DFT results

Q: What does BLYP give for Cu2O (Pn-3m) (+0.75% biaxial strain in the (001) plane)?
A: The volume per atom is 13.9 Å³ per atom.
When unstrained Cu2O (Pn-3m) is measured, the volume is 12.97 Å³/atom (diffraction).

Task: estimate the PBE+D3(BJ) result for 3R-MoS2 (R3m) (+0.5% biaxial strain in the (0001) plane).
Answer: frequency of the lowest Γ-point optical mode (negative values denote imaginary frequencies) 285.2 cm-1, mean electronic dielectric constant ε_∞ 13.17 and n_avg (long-wavelength limit, mean over directions) 3.629
As measured, unstrained MoS2 (2H, P63/mmc) has an electronic permittivity of 15.2 (in the basal plane, 298 K, Lorentz oscillator reflectance fit). As measured, unstrained MoS2 (3-layer polytype, R3m) has a refractive index of 4.12 (at 1520 nm, in the basal plane, s-SNOM imaging of waveguide modes).

Q: What does SevenNet-l3i5 (machine-learned potential) give for Pb₄SnSe₅ (I4/mmm)?
A: The frequency of the lowest Γ-point optical mode (negative values denote imaginary frequencies) is -57.45 cm-1.

Task: estimate the r2SCAN result for Cd₄HgSe₅ (P3m1) (+2.4% biaxial strain parallel to (0001)).
Answer: lattice parameter a 4.456 Å, cell parameter along the c axis 34.71 Å, ρ 5.815 g/cm3, ⟨d_NN⟩ 2.679 Å, shortest center-to-vertex distance in the Se coordination polyhedron 2.674 Å and first-shell Se bond distance (max.) 2.703 Å

Q: What does SevenNet-l3i5 (machine-learned potential) give for CdPO3 (R3) (+2.4% uniaxial strain along [0001], other dimensions held)?
A: The strain energy is 0.773 meV atom⁻¹ and the uniaxial stress σ (positive in tension) is 0.554 GPa.

Q: What does PBEsol give for Fe₂Co₃Pt₃ (P-4m2)?
A: The density of states N(E) averaged over approximately E_F ± 0.2 eV is 0.841 states/eV per atom, the degree of spin polarisation around E_F is -52.51 % and the largest single-site spin moment (m_max) is 3.028 μ_B.

Task: estimate the PBE result for TaNbO₅ (Pmm2) (-1% [001] uniaxial strain).
Answer: m_e* 0.58 m_0

Q: What does PBEsol give for K2ReBr6 (Fm-3m) (on the lattice of K2ReCl6)?
A: The computed band-gap energy is 0.53 eV.

Task: estimate the GFN1-xTB (tight binding) result for InGa5As6 (P3m1).
Answer: bulk modulus K 59 GPa

Q: What does MACE-MPA-0 (machine-learned potential) give for beta-tin silicon (I4₁/amd) (remark: without LO-TO splitting)?
A: The top zone-centre optical mode is 256 cm-1.
In the lab, Si (Fd-3m) shows a highest zone-centre phonon of 521 cm⁻¹ (at room temperature, by Raman spectroscopy).

Q: What does PET-MAD-S 1.6 (machine-learned potential) give for NaInS2 (R-3m)?
A: The volume per atom is 21.1 Å³ per atom.
When it is measured, the volume is 20.76 Å³/atom (diffraction).

Q: What does r2SCAN give for In₂Ga₃Sb₅ (R3m) (remark: doubtful)?
A: The density of states N(E) averaged over approximately E_F ± 0.2 eV is 0.012 states/eV per atom.

Q: What does optB88-vdW give for CaYScTe₂Se₂ (P2/m) (remark: doubtful)?
A: The m_e* is 0.40 m_0.

Q: What does EAM (force field) give for Fe₃Co₅ (Pmm2) (remark: without LO-TO splitting)?
A: The top zone-centre optical mode is 325 cm-1.

Q: What does PBE give for RuCo₂NiSi₈ (Cm) (+2.25% [010]/[001] shear strain)?
A: The ⟨d_NN⟩ is 2.326 Å, the shortest center-to-vertex distance in the Ni coordination polyhedron is 2.343 Å and the first-shell Ni bond distance (max.) is 2.395 Å.

Q: What does PET-MAD-S 1.6 (machine-learned potential) give for rock-salt calcium telluride (-1% [001] uniaxial strain)?
A: The volume per atom is 32.3 Å³ per atom.
Measurements on unstrained CaTe (Fm-3m) find a volume of 31.93 Å³/atom (diffraction).